HfGeO4 (No. 65) / GGA-PBE (remark: doubtful) / energy of formation -2.5 eV per atom
tin silicide (SnSi3) (No. 115) / GGA-PBE / shear modulus (Hill average) 48.75 GPa / Young's modulus (Hill average) 119.0 GPa / elastic constant C11 140.6 GPa / elastic constant C12 23.93 GPa / elastic constant C13 47.22 GPa
lutetium tantalum oxide (Lu3TaO7) (No. 20) / MACE-MPA-0 (machine-learned potential) / volume 13 Å³ per atom
Ga4Se3Te3 (No. 12) / rev-vdW-DF2 / density 6.112 g/cm³ / mean distance to the nearest neighbour 2.645 Å / lattice constant a 18.42 Å / lattice constant b 3.932 Å / lattice constant c 6.798 Å / β of the conventional cell 97.36 °
zirconium molybdenum indium telluride (Zr2Mo2InTe8) (No. 44), +1% biaxial strain in the (001) plane / GGA-PBE / lattice constant a 7.893 Å / lattice constant b 8.433 Å / lattice constant c 11.47 Å / density 6.570 g/cm³ / mean distance to the nearest neighbour 2.768 Å / shortest distance from Mo to its first shell of neighbours 2.699 Å
B1 BaO / GGA-PBE / density 5.886 g/cm³ / mean distance to the nearest neighbour 2.786 Å / lattice constant a 5.572 Å / mean distance from the Ba site to its 6 nearest neighbours 2.786 Å [experiment: density 6.09 g/cm³ (halite, calculated from molar volume), a = 5.53 Å (rock salt)]
W2Mo2SeTe7 (No. 156), -3% biaxial strain in the (0001) plane / optB88-vdW / mean electron mass 0.61 electron masses
zirconium hafnium nitride (ZrHf3N4) (No. 166) / SevenNet-l3i5 (machine-learned potential) / lowest optical phonon at the zone centre (negative if imaginary) 82.06 cm⁻¹
barium strontium zirconium oxide (BaSrZr2O6) (No. 38) / r²SCAN (remark: doubtful: it includes the strain energy of another functional's geometry) / energy of formation -3.6 eV per atom
palladium nickel silicide (PdNiSi) (No. 216) / MACE-MPA-0 (machine-learned potential) (remark: without LO-TO splitting) / top optical phonon 251 cm⁻¹
niobium tungsten sulfide (NbW3S8) (No. 187), +2% uniaxial strain along [0001], other dimensions held / r²SCAN / density of states within about 0.4 eV of the Fermi level 0.183 states/eV per atom
Al3PAs2 (No. 44), +2% uniaxial strain along [010] / r²SCAN / static permittivity 10
Sn4Ge3C (No. 215) / LDA / energy of formation 0.4 eV per atom
tetragonal PbTiO3, +1.5% biaxial strain in the (001) plane / GGA-PBEsol / lattice constant a 3.933 Å / lattice constant c 4.066 Å / density 8.001 g/cm³ / mean distance to the nearest neighbour 2.012 Å / shortest distance from O to its first shell of neighbours 1.785 Å / longest distance from O to its first shell of neighbours 1.988 Å [experiment: unstrained PbTiO3 (P4mm): density 7.78 g/cm³ (ceramic); unstrained PbTiO3 (tetragonal, P4mm): a = 3.905, c = 4.152 Å (298 K)]
Y2Zn17 intermetallic (No. 166), -1.2% uniaxial strain along [0001] / PET-OMat-S (machine-learned potential) / volume 16 Å³ per atom [experiment: unstrained Y2Zn17 (R-3m): volume 16.07 Å³/atom (diffraction)]
rutile GeO2 (P42/mnm), -0.8% uniaxial strain along [100] / GGA-PBEsol / lattice constant c 2.890 Å / density 6.161 g/cm³ / mean distance to the nearest neighbour 1.886 Å / shortest distance from Ge to its first shell of neighbours 1.886 Å / longest distance from Ge to its first shell of neighbours 1.912 Å / mean transverse strain 0.266 % [experiment: unstrained GeO2 (tetragonal, P42/mnm): a = 4.4, c = 2.9 Å; unstrained GeO2 (α, tetragonal, P42/mnm): density 6.239 g/cm³ (293 K)]
potassium lithium indium chloride (K2LiInCl6) (No. 123) / PET-OMat-S (machine-learned potential) / volume 28 Å³ per atom
barium aluminum titanium oxide (BaAl2TiO6) (No. 155) / SevenNet-l3i5 (machine-learned potential) / volume 11 Å³ per atom
NaVPO5 (No. 15), spins ferromagnetic / GGA-PBEsol / energy of formation -2.4 eV per atom
Hf2ZrTiO8 (Pmm2), +2% biaxial strain in the (001) plane / LDA / mean electron mass 1.25 electron masses
CdPbSeTe (No. 156) / GGA-PBE / volume 39 Å³ per atom
Mo2S3Se, 2D sheet, +0.75% uniaxial strain along a shortest lattice vector / GGA-PBE (remark: doubtful) / ionization potential 5.5 eV
cadmium mercury sulfide (CdHgS2) (No. 156) / HSE06@PBE / calculated band gap 1.1 eV
titanium nickel silicide (Ti2NiSi3) (No. 21) / GGA-PBE / energy of formation -0.4 eV per atom
V2Al intermetallic (No. 136) / GGA-PBE / volume 14 Å³ per atom
InGa3P2Sb2 (No. 160), on the lattice of InAl3P2Sb2 / GGA-PBE (remark: doubtful) / density of states within about 0.2 eV of the Fermi level 0.035 states/eV per atom
Sr2TiN2Br2 (I4/mmm), at 10 GPa / r²SCAN / hole mass (harmonic mean over directions) 1.049 m_e
B2 NbRu (No. 221) / LDA / density of states within about 0.2 eV of the Fermi level 1.511 states/eV per atom / mean Fermi velocity 3.497 10⁵ m/s
rhenium cobalt silicide (ReCoSi2) (No. 4) / GGA-PBE / calculated band gap 0.0 eV
iridium oxide (IrO2) (No. 136) / vdW-DF-C09 (remark: without LO-TO splitting) / top optical phonon 765 cm⁻¹ [experiment: highest zone-centre phonon 752 cm⁻¹ (rutile, Raman scattering)]
Hg7SeSTe5 (Cm) / Stillinger-Weber (force field) / volume 31 Å³ per atom
vanadium silicide (VSi) (No. 65) / SCAN / density of states within about 0.2 eV of the Fermi level 0.652 states/eV per atom